First-principles data

Task: estimate the PBEsol+DMFT result for RuCo₂Ag (P3m1, No. 156) (at 6 gigapascals).
Answer: largest paramagnetic-state d-shell local moment at long times 1.020 μB, instantaneous d-shell moment (maximum over sites) 1.700 μB and quasiparticle mass enhancement 2.297

Q: What does r2SCAN+rVV10 give for Sr₂CuI₆ (C2/m, No. 12)?
A: The E_f is -1.57 eV per atom.

Q: What does HSE06 give for TaZr₃Ga₂ (Fmm2, No. 42) (remark: doubtful: the average over energy may be far from the value at the Fermi level itself, and can even change the other way)?
A: The DOS within ~0.2 eV of EF is 0.590 states/eV per atom.

Q: What does r2SCAN+D4 give for Zn₂GaPN₄ (I4̄, No. 82) (ε_biax = +3% in the (001) plane, all other strains zero)?
A: The E_strain is 24.60 meV/atom and the average in-plane stress (tensile positive) is 11.72 GPa.

Q: What does vdW-DF2 give for HfTi3Zn4 (I4/mmm) (remark: doubtful: it includes the strain energy of another functional's geometry)?
A: The E_f is -0.22 eV per atom.

Q: What does PBEsol give for KCaP (P4/nmm)?
A: The computed minimum direct energy gap is 0.710 eV.

Q: What does PBEsol give for ordered Hg₀.₈Zn₀.₂S₀.₄Te₀.₆ (R3m, No. 160) (constrained to the Cd₄ZnS₂Te₃ lattice) (remark: without LO-TO splitting)?
A: The highest phonon wavenumber at q = 0 (without LO–TO splitting) is 269 cm-1.

Task: estimate the r2SCAN+D3(BJ) result for S (Cmme, No. 67) (at 1.5 gigapascals).
Answer: lowest zone-centre optic mode frequency (negative when imaginary) 83.27 cm-1

Task: estimate the PBEsol+SOC result for TaCr₂Mn (F4̄3m, No. 216).
Answer: DOS within ~0.2 eV of EF 0.714 states/eV per atom

Q: What does SevenNet-l3i5 (machine-learned potential) give for LiAgGa2S4 (I-42m)?
A: The volume is 21.1 A^3/atom.

Q: What does LDA give for YCu₂Al₃ (P6/mmm, No. 191)?
A: The lowest zone-centre optic mode frequency (negative when imaginary) is 131.3 cm-1.

Task: estimate the MACE-MPA-0+D3(BJ) (machine-learned potential) result for LuTaO4 (Cmc21).
Answer: bulk modulus B 133 GPa

Task: estimate the HSE06+D3(BJ) result for C₂HgN₂ (I4̄2d, No. 122) (at 1 gigapascals) (remark: without LO-TO splitting).
Answer: highest phonon wavenumber at q = 0 (without LO–TO splitting) 2325 cm-1
Experiment gives C2HgN2 (I-42d) at ambient pressure a highest zone-centre phonon of 2194 cm⁻¹ (infrared spectroscopy).

Q: What does r2SCAN give for Fe2RuCd3 (P4/mmm)?
A: The lowest zone-centre optic mode frequency (negative when imaginary) is 79.54 cm-1.

Task: estimate the HSE06 result for Sr₂SnSiGe (Pm, No. 6).
Answer: bulk modulus B 38 GPa

Task: estimate the PET-OMAD-S (machine-learned potential) result for Pt2AgCu (P4mm).
Answer: GH 64.19 GPa, Young's modulus (Voigt–Reuss–Hill average) 172.8 GPa, elastic constant C11 321.5 GPa, elastic constant C12 106.9 GPa, elastic constant C13 153.0 GPa and elastic constant C33 222.7 GPa

Q: What does PET-MAD-S 1.6 (machine-learned potential) give for Y3LuCo4 (Cm)?
A: The volume is 19.7 A^3/atom.

Q: What does PET-MAD-S 1.6 (machine-learned potential) give for SnGe12Si3 (P3m1) (+1.5% biaxial strain in the (0001) plane) (remark: without LO-TO splitting)?
A: The highest phonon wavenumber at q = 0 (without LO–TO splitting) is 391 cm-1.

Q: What does r2SCAN give for Sr2BN2Br (R-3m)?
A: The unit-cell parameter a is 4.126 Å, the unit-cell edge length c is 26.63 Å, the mass density is 3.731 g cm⁻³ and the avg. NN distance rNN is 2.060 Å.
When it is measured, a = 4.117 Å (powder X-ray diffraction). When Sr2BN2Br (trigonal) is measured, the density is 3.77 g/cm³ (X-ray density).

Task: estimate the rVV10 result for Mg₂H₂O₃ (P3̄m1, No. 164).
Answer: computed minimum direct energy gap 3.651 eV

Task: estimate the PBEsol result for InGa₃AsBi₃ (Amm2, No. 38) (+0.5% (001) biaxial strain).
Answer: volume 30.9 A^3/atom

Task: estimate the LDA result for In2SnTe (I-42d) (remark: doubtful: it includes the strain energy of another functional's geometry).
Answer: E_f -0.09 eV per atom

Task: estimate the r2SCAN result for NbNiCu₂ (Pmmn, No. 59).
Answer: volume 12.8 A^3/atom

Q: What does r2SCAN give for AgAl₄ (C2/m, No. 12)?
A: The volume is 16.3 A^3/atom.